Calculated properties

Ga₂Se₂Te (space group I4₁md, tetragonal), -1.5% biaxial strain parallel to (110) by r2SCANh -> theoretical smallest direct gap 2.675 eV, strain energy 1.993 meV/atom, mean in-plane normal stress in the tension-positive convention -0.751 GPa
K₂SSbScTe₃ (space group Pm, monoclinic), uniaxial strain ∥ [001]: -2.4% by optB88-vdW -> theoretical smallest direct gap 1.498 eV
O₄SiSn (space group P4̄2₁m, tetragonal) by DFT (PBEsol) -> theoretical smallest direct gap 2.021 eV
AlGa₃Sb₄ (space group P4̄m2, tetragonal) by DFT (PBEsol) -> theoretical smallest direct gap 0.286 eV
SSn₂Te₃ (space group Cm, monoclinic) by HISS -> theoretical smallest direct gap 1.299 eV
Mg2HgZn3Se6 (space group P3m1), on the lattice of Mg2HgZn3S6 by r2SCAN-L -> theoretical smallest direct gap 1.173 eV
Cl₆CsHgIn (space group P312, trigonal) by HSE12 -> theoretical smallest direct gap 4.642 eV
CaO₂Sb₂Sc₂Sr (space group Pmm2, orthorhombic) by PBEsol0+SOC -> theoretical smallest direct gap 0.800 eV
HfSr₂Te₄ (space group Pbam, orthorhombic) by DD-RSH-CAM -> theoretical smallest direct gap 1.197 eV
Bi₆Ca₄O₁₃ (space group Amm2, orthorhombic), at p = 15 GPa by r2SCAN meta-GGA -> theoretical smallest direct gap 2.129 eV [experiment: Bi6Ca4O13 (Amm2) at ambient pressure: band gap = 2.82 eV (powder, diffuse reflectance)]
CsBrF2 (space group R-3m), +0.75% biaxial strain in the (0001) plane by RS-DDH -> theoretical smallest direct gap 6.932 eV
AuO₅PZr (space group C2/c, monoclinic) by RS-DDH -> theoretical smallest direct gap 4.837 eV
As₂CdP₂Sn₂Zn (space group C2, monoclinic) by r2SCAN0 -> theoretical smallest direct gap 1.667 eV
BiF₆HgRb (space group P312, trigonal) by r2SCAN meta-GGA -> theoretical smallest direct gap 3.869 eV
Mg2ZnO3 (space group I4/mmm) by HSE06 hybrid DFT -> theoretical smallest direct gap 5.186 eV
cubic perovskite CaCl₃Rb by GW (G0W0@HSE06) -> theoretical smallest direct gap 8.332 eV